Calculated properties

rVV10 gives beta-quartz SiO$_2$ a theoretical smallest direct gap of 5.310 eV. As measured, SiO2 (P42/mnm) has an optical gap of 8.75 eV (single crystal, 290 K, optical absorption threshold).

PBEsol gives wurtzite Si$_{0.5}$Ge$_{0.5}$ in P6$_3$mc a theoretical smallest direct gap of 0.409 eV.

WC predicts that ordered CdSnS$_{1.5}$Se$_{0.5}$ in Cm (at 4 GPa) (remark: doubtful: the gap is so narrow that the bands may be crossed or inverted) has a theoretical smallest direct gap of 0.530 eV.

r2SCAN gives hexagonal CrSi$_2$ (at 4.5 GPa) a theoretical smallest direct gap of 0.811 eV. In experiments on CrSi2 (P6222) at ambient pressure, the smallest direct gap is 0.67 eV (optical absorption).

LAK gives WZrO$_5$ in I4mm a theoretical smallest direct gap of 1.898 eV.

PBE gives GeZn2O3 in P63mc a theoretical smallest direct gap of 1.033 eV.

r2SCAN predicts that ordered MgGe$_{0.5}$Sn$_{0.5}$N$_2$ in Pc (+2% biaxial strain in the (001) plane) has a theoretical smallest direct gap of 1.887 eV.

HSE06 gives SnGe2N4 in R3m a theoretical smallest direct gap of 1.958 eV.

HSE06@PBE predicts that MgY2O4 in I4/mmm (at 2 GPa) has a theoretical smallest direct gap of 4.967 eV.

PBEsol predicts that perovskite TiHgO$_3$ in R$\bar{3}$c (+2% uniaxial strain along [1-100]) has a theoretical smallest direct gap of 1.347 eV.

PBE+D3(BJ) gives ordered GaAs$_{0.75}$P$_{0.25}$ in P$\bar{4}$3m a theoretical smallest direct gap of 0.627 eV. When GaAs0.75P0.25 (alloy, F-43m) is measured, the band gap is 1.72 eV (film, photoluminescence).

SCAN predicts that AgI in F-43m (started as zinc blende) has a theoretical smallest direct gap of 1.672 eV. Experiment gives it a band gap of 2.82 eV (sphalerite, 300 K, direct).

HSE06@PBE predicts that GaAl2As3 in Imm2 has a theoretical smallest direct gap of 2.197 eV.

HSE06@PBE gives PbZrBa$_2$O$_6$ in Fm$\bar{3}$m (+2% biaxial strain in the (111) plane) a theoretical smallest direct gap of 3.799 eV.

r2SCAN predicts that anatase TiO2 in I41/amd (-1.5% biaxial strain in the (100) plane) has a theoretical smallest direct gap of 2.881 eV. In experiments on unstrained TiO2 (anatase, I41/amd), the smallest direct gap is 3.5 eV.

HSE06@PBE gives TaNbO5 in Pmn21 (+3% biaxial strain in the (001) plane) a theoretical smallest direct gap of 4.935 eV.